PET-OMat-S (machine-learned potential) predicts that cubic MgRu4Zr in F-43m has a lowest ω_opt(Γ) (< 0 if imaginary) of 80.56 cm^-1.

rSCAN predicts that CdZnHg2STe3 in Amm2 (remark: doubtful: it includes the strain energy of another functional's geometry) has a formation enthalpy of -0.39 eV/atom.

TPSS predicts that diamond cubic elemental tin (+4.5% shear strain between [110] and [001]) has a density of states within about 0.2 eV of the Fermi energy of 0.082 states/eV per atom, a strain energy of 5.444 meV atom⁻¹ and a shear stress of 1.139 GPa.

PBEsol predicts that monoclinic BiHgI3Zn2 in Pm has a formation enthalpy of -0.35 eV/atom.

revTPSS gives tetragonal CuHfRhSi2 in I-4m2 a volume of 14.3 Å³ per atom.

rSCAN predicts that trigonal NiPt2Si6 in P-3m1 has a volume of 15.1 Å³ per atom.

r2SCAN gives rhombohedral MgSSeSr in R3m a formation enthalpy of -1.93 eV/atom.

HSE06 gives Ti2CuAl in Pmmm (remark: doubtful: it includes the strain energy of another functional's geometry) a formation enthalpy of -0.20 eV/atom.

vdW-DF3-opt1 predicts that alpha-N in Pa-3 (at 4.5 GPa) (remark: without LO-TO splitting) has an ω_max(Γ) of 2388 cm^-1. Measurements on N2 (Pa-3) at ambient pressure find a highest zone-centre phonon of 2328 cm⁻¹ (Raman).

r2SCAN gives triclinic Cd2MgS6Zn3 in P1 a Mg–neighbour distance averaged over the 4 closest atoms of 2.434 Å.

r2SCAN predicts that trigonal O6Ru2Sr in P-31m (-4.5% biaxial strain in the (0001) plane) has a volume of 13.3 Å³ per atom.

PET-OMat-S+D3(BJ) (machine-learned potential) gives In2SeS in Cm (remark: doubtful: it relaxed to a cell whose proportions differ from the given one's by over 8%) a formation enthalpy of -0.55 eV/atom.

optPBE-vdW gives Ti6Zn2C in P4/mmm a density of states within about 0.2 eV of the Fermi energy of 0.930 states/eV per atom.

PBEsol predicts that monoclinic Ag2O6PV in C2/m (+2% biaxial strain in the (010) plane) (remark: without LO-TO splitting) has an ω_max(Γ) of 1024 cm^-1.

PBEsol gives tetragonal CdCuPt2 in P4mm a formation enthalpy of -0.10 eV/atom.

r2SCAN predicts that Ag2Al in Cmc21 has a volume of 16.9 Å³ per atom.

PBEsol gives orthorhombic Cu3Ni in Pmm2 a density of states within about 0.2 eV of the Fermi energy of 0.543 states/eV per atom, a mean magnitude of the group velocity on the Fermi surface of 4.446 10⁵ m/s, a polarization-averaged intraband plasma energy of 5.775 eV and a direction-averaged resistivity scaling figure of merit (ρ0λ) of 7.964 10⁻¹⁶ Ω m².

SevenNet-0 (machine-learned potential) gives trigonal Nb2C (niobium hemicarbide) in P-3m1 (+2.4% biaxial strain in the (10-10) plane) a volume of 14.7 Å³ per atom.

TASK predicts that half-Heusler ScAuSn in F-43m (-3% uniaxial strain along [001]) has a calculated minimum direct band gap of 1.510 eV.

PET-MAD-S 1.6 (machine-learned potential) gives tetragonal Ag2Au4CdZn in I4/mmm (+1% uniaxial strain along [110]) a lowest ω_opt(Γ) (< 0 if imaginary) of 49.03 cm^-1.

SOGGA predicts that CaC2-type yttrium dicarbide (-2% biaxial strain in the (001) plane) has a density of states within about 0.2 eV of the Fermi energy of 0.246 states/eV per atom, a mean magnitude of the group velocity on the Fermi surface of 9.595 10⁵ m/s, a strain energy of 10.56 meV atom⁻¹ and an average in-plane stress (tensile positive) of -6.551 GPa.

rSCAN gives trigonal Cu2LaP2Sr in P-3m1 (on the lattice of SrLaPt2P2) a density of states within about 0.2 eV of the Fermi energy of 0.331 states/eV per atom.

r2SCAN gives orthorhombic InSc2Zr in Pmm2 a calculated VBM–CBM gap of 0.00 eV.

AM05 predicts that Mn3WV8 in P-4m2 has a total magnetic moment per atom of 0.40 μB/atom.

PET-OMAD-S (machine-learned potential) gives monoclinic Se4Si3 in C2/m (remark: without LO-TO splitting) an ω_max(Γ) of 387 cm^-1.

HSE06 predicts that monoclinic BrClGe in C2/m (at 2 GPa) has a calculated VBM–CBM gap of 3.10 eV.

HISS gives In2PdNi in P4/mmm a volume of 16.2 Å³ per atom.

r2SCAN predicts that monoclinic HfPt10Ta in C2/m (-1% biaxial strain in the (001) plane) has a calculated VBM–CBM gap of 0.00 eV.

r2SCAN gives Cu2GaBS4 in I-4 a calculated minimum direct band gap of 2.194 eV.

PBEsol predicts that tetragonal NiY2Zn in P4/mmm has a formation enthalpy of -0.36 eV/atom.

PBEsol predicts that tetragonal Cu4S4Zr in I-42m (-0.8% biaxial strain in the (110) plane) has a strain energy of 1.145 meV atom⁻¹ and an average in-plane stress (tensile positive) of -1.307 GPa.

GW (G₀W₀@HSE06) gives rhombohedral AuBiS2 in R-3m (+0.75% biaxial strain in the (0001) plane) a calculated minimum direct band gap of 2.274 eV.